Formula; Space group; System; Theory; Remark; Result; expt.
BaMg₂; -; (10-10)-oriented film, thickness ≈ 11 Å, In substituted for the outermost Mg; GGA-PBEsol; -; work function 2.50 eV; -
silver chloride; -; (001)-oriented film, thickness ≈ 11 Å, Li substituted for the outermost Ag; PBE0@PBE; -; calculated smallest direct gap 5.673 eV; -
Sn2GeSiO8; Cmmm; neutral Sn vacancy, 24-atom cell, from the pure elements; PBE+D3; doubtful: it includes the strain energy of another functional's geometry; defect formation energy 8.86 eV; -
Ca₃SSe₂; P-6m2; (11-20) face, slab thickness = 4.1 Å; HSE06@PBE; -; calculated smallest direct gap 3.509 eV; -
B33 ZrNi; -; -; GGA-PBEsol; -; energy of formation -0.48 eV per atom; formation enthalpy = -97.1 kJ/mol (powder, calorimetry)
ordered Cd₀.₂₅Mg₀.₂₅Zn₀.₅Se₀.₅Te₀.₅; Cmm2; neutral vacancy on the Zn sublattice, 32 atoms per supercell, pure elements as reference; GGA-PBE; doubtful; defect formation energy 2.63 eV; -
ordered Al₀.₇₅Ga₀.₂₅Te₀.₅Se₀.₂₅S₀.₂₅; -; nanosheet; PET-OMAD-S+D3(BJ) (machine-learned potential); -; energy of formation -0.32 eV per atom; -
2H-molybdenum ditelluride; -; Bi-on-Mo substitution, -2% (0001) epitaxial strain, dopant fraction 1/8; rev-vdW-DF2; doubtful; substitution energy 3.39 eV; -
CoNiB; Fmmm; -; SevenNet-l3i5 (machine-learned potential); -; lowest optical phonon at the zone centre (negative if imaginary) 89.21 cm⁻¹; -
B1 cesium iodide; -; (001) face, slab thickness = 7.8 Å; HSE06+D3(BJ); -; calculated band gap 4.83 eV; bulk CsI (Pm-3m): band gap = 6.2 eV
CsBaI₃; Pnma; (010) face, slab thickness = 5.2 Å; r²SCAN; -; "mean distance to the nearest neighbour 3.446 Å; distance between the film's outermost nuclei 5.814 Å; shortest distance between two atoms 3.312 Å"; -
WSSe; Cm; -; PBE+D3(BJ); -; energy of formation -0.75 eV per atom; -
face-centered cubic hafnium; -; (110) face, slab thickness = 18.7 Å; optB86b-vdW; -; calculated band gap 0.00 eV; bulk Hf (P63/mmc): band gap = 0 eV (a metal, no gap)
GeSi₁₁; Cm; neutral vacancy on the Si sublattice (site 11 of 11), 36-site supercell; LDA; doubtful; "net spin moment of the cell 0.461 μB; largest spin moment on one atom 0.087 μB"; -
ordered In₀.₂₅Ga₀.₅Al₀.₂₅Sb; Ima2; -; GGA-PBEsol; doubtful: it includes the strain energy of another functional's geometry; energy of mixing from Ga3AlSb4 and In3AlSb4 in the Amm2 structure 6.685 meV/atom; -
Si2SnGe; P4/mmm; -; GGA-PBE; -; bulk modulus 72 GPa; -
LaAgO₂; R-3m; (11-20) face, slab thickness = 7.7 Å; GGA-PBE; -; "mean distance to the nearest neighbour 2.110 Å; distance between the film's outermost nuclei 5.417 Å; shortest distance between two atoms 2.031 Å"; -
ordered Na₀.₅Li₀.₅Ta₀.₅Nb₀.₅O₃; R3; neutral interstitial Li, 40-site supercell; r2SCAN+rVV10; doubtful; "net spin moment of the cell 0.333 μB; largest spin moment on one atom 0.038 μB"; -
ordered W₀.₅Mo₀.₅Se₂; P-6m2; vanadium-on-W substitution, site fraction 1/4; rev-vdW-DF2; -; "lattice constant a 3.310 Å; lattice constant c 12.92 Å; mean distance from the doped site to its 6 nearest neighbours 2.496 Å; change in volume per atom -0.678 %"; -
Cu₄SO; P-43m; -; r²SCAN; -; volume 15.8 Å³ per atom; -
rutile-type chromium dioxide; -; (100) face, slab thickness = 11.0 Å; GGA-PBEsol; -; work function 6.01 eV; -
β-GaS; P63/mmc; sheet, 4 layers; optB88-vdW; -; electron affinity 3.99 eV; -
epsilon-gallium telluride; -; nanosheet, 2L; rev-vdW-DF2; doubtful; ionization potential 5.12 eV; GaTe (C2/m): ionisation energy = 4.95 eV
B1 cesium chloride; -; -; HSE06; -; calculated band gap 6.19 eV; CsCl (Pm-3m): band gap = 8.3 eV
PtAu₃; C2/m; -; GGA-PBEsol; -; "lattice constant a 9.443 Å; lattice constant b 2.847 Å; lattice constant c 4.953 Å; density 19.90 g/cm³; mean distance to the nearest neighbour 2.828 Å; β of the conventional cell 99.93 °"; -
ordered WSi₁.₅Ge₀.₅; Amm2; -; PET-MAD-S 1.6 (machine-learned potential); -; "shear modulus (Hill average) 162.9 GPa; Young's modulus (Hill average) 381.5 GPa"; -
rock-salt MgS; Fm-3m; -; HSE06@PBE; -; calculated smallest direct gap 4.966 eV; -
ordered Cd₀.₄Hg₀.₄Zn₀.₂S; Imm2; -; revPBE+D3; -; energy of formation -0.56 eV per atom; -
silver; -; (111) face, slab thickness = 16.4 Å; GGA-PBE; -; calculated band gap 0.00 eV; bulk Ag (Fm-3m): band gap = 0 eV (a metal, no gap)
mercuric sulfate; Pmn2₁; -; SevenNet-l3i5 (machine-learned potential); -; volume 13.7 Å³ per atom; volume = 12.59 Å³/atom (diffraction)
CoAl2; P2/m; (001) surface, 19.0 Å film; GGA-PBE; -; surface energy 1.64 J/m²; -
ordered HfSSe₀.₅Te₀.₅; P3m1; Lu-on-Hf substitution (6-fold site), site fraction 1/8; r2SCAN+D3(BJ); -; "lattice constant a 3.747 Å; lattice constant c 12.35 Å; mean distance from the doped site to its 6 nearest neighbours 2.697 Å; change in volume per atom -0.258 %"; -